- NbCo3 (#186): rev-vdW-DF2 spin moment of Nb 0.20 μB, spin moment of Co 1.36 μB
- Li(H2SeO3)(HSeO3) (#7): HSE06 hybrid DFT theoretical least direct gap 6.05 eV [measured: optical gap 4.9 eV (single crystal, 298 K, approximate value, optical absorption edge)]
- KInSe2 (#15), geometry: r2SCAN-rVV10: G0W0 from PBE theoretical band gap 2.87 eV [measured: KInSe2 (C2/c): band gap 2.71 eV (film, UV/visible spectroscopy)]
- Cs2AgSbCl6 double perovskite, geometry: r2SCAN-rVV10: B3LYP theoretical least direct gap 3.66 eV
- pyrite-type RhSe2 (#205): r2SCAN meta-GGA lattice constant a 6.055 Å [measured: a = 5.982 Å (diffraction)]
- monoclinic LaPO4, at the r2SCAN geometry: an optimally tuned hybrid with spin-orbit coupling theoretical band gap 9.00 eV [measured: optical gap 8.0 eV (host exciton creation energy near 10 K)]
- ReB4 (#194): DFT-LDA isotropic shear modulus 242 GPa, isotropic Young's modulus 586 GPa, isotropic Poisson's ratio 0.209, elastic constant C11 612 GPa, elastic constant C12 141 GPa, elastic constant C13 133 GPa
- Li2WO4 (#148): PBE+D3 formation energy -2.29 eV per atom [measured: formation enthalpy -1603.7 kJ/mol (hexagonal, 298 K)]